Q: What does PET-OMat-S (machine-learned potential) give for trigonal WRu2 (space group No. 164) (in the WMo2 lattice) (remark: without LO-TO splitting)?
A: The highest optical phonon frequency at Γ is 189 1/cm.

In experiments on CoSi (P213), the highest zone-centre phonon is 420 cm⁻¹ (single crystal, infrared reflectivity).
Q: What does PBEsol give for B20 CoSi (remark: without LO-TO splitting)?
A: The highest optical phonon frequency at Γ is 451 1/cm.

Task: estimate the r2SCAN result for α-NaAlO2 (remark: without LO-TO splitting).
Answer: highest optical phonon frequency at Γ 682 1/cm

Task: estimate the PET-MAD-S 1.6 (machine-learned potential) result for trigonal CsTlTiCl6 (space group No. 156) (remark: without LO-TO splitting).
Answer: highest optical phonon frequency at Γ 322 1/cm

Q: What does PBE give for cristobalite-like BPO4 (uniaxial [110] strain of -1.5%, laterally clamped) (remark: without LO-TO splitting)?
A: The highest optical phonon frequency at Γ is 1088 1/cm.

Experimentally, Si0.5Ge0.5 (diamond-type random alloy, Fd-3m) has a highest zone-centre phonon of 490 cm⁻¹ (film, 300 K, Raman scattering).
Task: estimate the Tersoff (force field) result for SiGe (space group P3m1) (+2.4% biaxial strain in the (0001) plane) (remark: without LO-TO splitting).
Answer: highest optical phonon frequency at Γ 473 1/cm

Q: What does PBEsol give for rhombohedral Cs2TiCl3Br3 (space group No. 160) (1.5 GPa) (remark: without LO-TO splitting)?
A: The highest optical phonon frequency at Γ is 322 1/cm.

Q: What does r2SCAN give for tetragonal KNa2PS4 (space group No. 121) (remark: without LO-TO splitting)?
A: The highest optical phonon frequency at Γ is 535 1/cm.

Task: estimate the PBEsol result for trigonal Ga2AlPAs2 (space group No. 156) (remark: without LO-TO splitting).
Answer: highest optical phonon frequency at Γ 412 1/cm

Q: What does SevenNet-0 (machine-learned potential) give for monoclinic W3Mo2C5 (space group No. 8) (remark: without LO-TO splitting)?
A: The highest optical phonon frequency at Γ is 622 1/cm.

Q: What does PBEsol give for PbZrO3 (space group P4mm) (remark: without LO-TO splitting)?
A: The highest optical phonon frequency at Γ is 554 1/cm.

Task: estimate the SevenNet-l3i5 (machine-learned potential) result for PbSn2Se3 (space group P-3m1) (-1.5% uniaxial strain along [0001]) (remark: without LO-TO splitting).
Answer: highest optical phonon frequency at Γ 153 1/cm

Task: estimate the PBEsol result for trigonal CdMgTe2 (space group No. 156) (remark: without LO-TO splitting).
Answer: highest optical phonon frequency at Γ 245 1/cm

Q: What does PET-OMat-S (machine-learned potential) give for Ba3NAs (space group Pm-3m) (+1% uniaxial strain along [111], other dimensions held) (remark: without LO-TO splitting)?
A: The highest optical phonon frequency at Γ is 116 1/cm.

Q: What does r2SCAN+D4 give for cubic InB3Sb4 (space group No. 215) (remark: without LO-TO splitting)?
A: The highest optical phonon frequency at Γ is 523 1/cm.

Q: What does r2SCAN+D3(BJ) give for monoclinic WMoS2Se2 (space group No. 8) (strained +3.6% in shear between [010] and [001]) (remark: without LO-TO splitting)?
A: The highest optical phonon frequency at Γ is 436 1/cm.

Q: What does PBE give for trigonal Cd4Zn2S5Te (space group No. 156) (2 GPa) (remark: without LO-TO splitting)?
A: The highest optical phonon frequency at Γ is 324 1/cm.

Task: estimate the SevenNet-0 (machine-learned potential) result for orthorhombic Cs4GaVP4 (space group No. 23) (remark: without LO-TO splitting).
Answer: highest optical phonon frequency at Γ 430 1/cm

In the lab, MoSSe (Janus 2H-type monolayer, P3m1) shows a highest zone-centre phonon of 441 cm⁻¹ (monolayer, 298 K, Raman).
Q: What does PBE+D3(BJ) give for hexagonal MoSSe (space group No. 187) (3 GPa) (remark: without LO-TO splitting)?
A: The highest optical phonon frequency at Γ is 463 1/cm.

Q: What does LDA give for rhombohedral BePbAs2 (space group No. 160) (remark: doubtful; without LO-TO splitting)?
A: The highest optical phonon frequency at Γ is 475 1/cm.

Task: estimate the rigid-ion Morse (force field) result for Ruddlesden-Popper Sr2SnO4 (space group No. 139) ((100) in-plane biaxial strain of -2.4%) (remark: without LO-TO splitting).
Answer: highest optical phonon frequency at Γ 844 1/cm

Q: What does MACE-MPA-0 (machine-learned potential) give for B2 RuAl ((001) in-plane biaxial strain of -2%) (remark: without LO-TO splitting)?
A: The highest optical phonon frequency at Γ is 313 1/cm.

Task: estimate the PET-OMat-S+D3(BJ) (machine-learned potential) result for monoclinic ScAl5N6 (space group No. 12) (remark: without LO-TO splitting).
Answer: highest optical phonon frequency at Γ 763 1/cm

Task: estimate the PBEsol result for tetragonal NbCu (space group No. 123) (remark: without LO-TO splitting).
Answer: highest optical phonon frequency at Γ 237 1/cm